{"formula": "KHg2AlBr4", "sg": "P1", "xc": "r²SCAN+rVV10", "calculated E_g (direct) [eV]": 2.25, "calculated electronic band gap E_g with SOC included [eV]": 2.08}
{"formula": "Ni5O8", "sg": "Imm2", "xc": "HSE06 hybrid DFT", "calculated E_g (direct) [eV]": 1.89}
{"formula": "Ba2Ag2F7", "sg": "C2/m", "xc": "HSE06 hybrid DFT", "calculated E_g (direct) [eV]": 0.84}
{"formula": "CaSi6N8", "sg": "Imm2", "xc": "HSE06 hybrid DFT", "calculated E_g (direct) [eV]": 4.83, "calculated electronic band gap E_g with SOC included [eV]": 4.44}
{"formula": "KAgCeBr6", "sg": "P-31c", "xc": "HSE06 hybrid DFT", "calculated E_g (direct) [eV]": 1.87, "calculated electronic band gap E_g with SOC included [eV]": 1.76}
{"formula": "NaLiWCl6", "sg": "P-31c", "xc": "r²SCAN+U", "calculated E_g (direct) [eV]": 1.71, "calculated electronic band gap E_g with SOC included [eV]": 1.69}
{"formula": "SrRhIrO6", "sg": "P312", "xc": "r2SCAN meta-GGA", "calculated E_g (direct) [eV]": 0.15, "calculated electronic band gap E_g with SOC included [eV]": 0.00}
{"formula": "CsPtHCl6", "sg": "P1", "xc": "HSE06 hybrid DFT", "calculated E_g (direct) [eV]": 2.92, "calculated electronic band gap E_g with SOC included [eV]": 2.82, "calculated min. direct gap (incl. SOC) [eV]": 2.95}
{"formula": "ZnFe5O8", "sg": "I-4m2", "xc": "HSE06 hybrid DFT", "calculated E_g (direct) [eV]": 2.27}
{"formula": "SrErIO6", "sg": "P-31c", "xc": "HSE06 hybrid DFT", "remark": "4f levels left out", "calculated E_g (direct) [eV]": 4.67, "calculated electronic band gap E_g with SOC included [eV]": 4.54, "calculated min. direct gap (incl. SOC) [eV]": 4.65}
{"formula": "KTl3Zn2F8", "sg": "P-3m1", "xc": "HSE06 hybrid DFT", "calculated E_g (direct) [eV]": 5.24, "calculated electronic band gap E_g with SOC included [eV]": 5.05, "calculated min. direct gap (incl. SOC) [eV]": 5.09}
{"formula": "Ba2EuUO6", "sg": "P21/c", "xc": "HSE06 hybrid DFT", "calculated E_g (direct) [eV]": 1.56}
{"formula": "diindium pentatelluride(I)", "sg": "Cc", "xc": "HSE06 hybrid DFT", "calculated E_g (direct) [eV]": 1.64, "calculated electronic band gap E_g with SOC included [eV]": 1.23, "calculated min. direct gap (incl. SOC) [eV]": 1.44}
{"formula": "C20H20CoN2O8", "sg": "P-1", "xc": "HSE06 hybrid DFT", "calculated E_g (direct) [eV]": 2.65}
{"formula": "Na3Sr2YbSb2As", "sg": "Amm2", "xc": "HSE06 hybrid DFT", "calculated E_g (direct) [eV]": 1.55, "calculated electronic band gap E_g with SOC included [eV]": 1.26, "calculated min. direct gap (incl. SOC) [eV]": 1.26}
{"formula": "C34H28CoN4O10", "sg": "P-1", "xc": "HSE06 hybrid DFT", "calculated E_g (direct) [eV]": 2.23}
{"formula": "SrCa7Mn6Al2O20", "sg": "P1", "xc": "HSE06 hybrid DFT", "calculated E_g (direct) [eV]": 2.22}
{"formula": "K2SrCdSb2", "sg": "Pmc21", "xc": "HSE06 hybrid DFT", "calculated E_g (direct) [eV]": 0.90, "calculated electronic band gap E_g with SOC included [eV]": 0.72, "calculated min. direct gap (incl. SOC) [eV]": 0.72}
{"formula": "KCe2Ag3S6", "sg": "C2/m", "xc": "HSE06 hybrid DFT", "calculated E_g (direct) [eV]": 1.47, "calculated electronic band gap E_g with SOC included [eV]": 1.22, "calculated min. direct gap (incl. SOC) [eV]": 1.36}
{"formula": "RbCuMoBr6", "sg": "C2", "xc": "HSE06 hybrid DFT", "calculated E_g (direct) [eV]": 1.49}
{"formula": "ZnBeS2", "sg": "Cm", "xc": "HSE06 hybrid DFT", "calculated E_g (direct) [eV]": 4.41, "calculated electronic band gap E_g with SOC included [eV]": 4.08}
{"formula": "Tl2CdGeSe4", "sg": "I-42m", "xc": "HSE06 hybrid DFT", "calculated E_g (direct) [eV]": 1.12, "calculated electronic band gap E_g with SOC included [eV]": 0.90, "calculated min. direct gap (incl. SOC) [eV]": 0.90, "measured": "band gap = 1.71 eV (tetragonal), band gap = 1.52 eV (polycrystal, 300 K, optical absorption)"}
{"formula": "Fe6O7F5", "sg": "P1", "xc": "HSE06 hybrid DFT", "calculated E_g (direct) [eV]": 1.90}
{"formula": "GdPSeS3", "sg": "P21/m", "xc": "HSE06 hybrid DFT", "calculated E_g (direct) [eV]": 2.68}
{"formula": "Mg2MnI6", "sg": "P-31m", "xc": "HSE06 hybrid DFT", "calculated E_g (direct) [eV]": 3.94, "calculated electronic band gap E_g with SOC included [eV]": 3.77}
{"formula": "Tl2TiCl4F2", "sg": "C2/m", "xc": "HSE06 hybrid DFT", "calculated E_g (direct) [eV]": 3.18, "calculated electronic band gap E_g with SOC included [eV]": 2.95, "calculated min. direct gap (incl. SOC) [eV]": 3.17}
{"formula": "HgZnTe2", "sg": "Pmn21", "xc": "HSE06 hybrid DFT", "calculated E_g (direct) [eV]": 0.94, "calculated electronic band gap E_g with SOC included [eV]": 0.68, "calculated min. direct gap (incl. SOC) [eV]": 0.68}
{"formula": "PbBeGeO4", "sg": "Cm", "xc": "HSE06 hybrid DFT", "calculated E_g (direct) [eV]": 5.23, "calculated electronic band gap E_g with SOC included [eV]": 4.75, "calculated min. direct gap (incl. SOC) [eV]": 4.81}
{"formula": "MgHfV2O6", "sg": "P1", "xc": "HSE06 hybrid DFT", "calculated E_g (direct) [eV]": 2.98, "calculated electronic band gap E_g with SOC included [eV]": 2.93}
{"formula": "Mn4Si5O15", "sg": "P-1", "xc": "HSE06 hybrid DFT", "calculated E_g (direct) [eV]": 2.49}
{"formula": "MoF4 (molybdenum tetrafluoride)", "sg": "P1", "xc": "HSE06 hybrid DFT", "calculated E_g (direct) [eV]": 2.98}
{"formula": "TbPtSb", "sg": "F-43m", "xc": "HSE06 hybrid DFT", "remark": "4f levels left out", "calculated E_g (direct) [eV]": 0.81}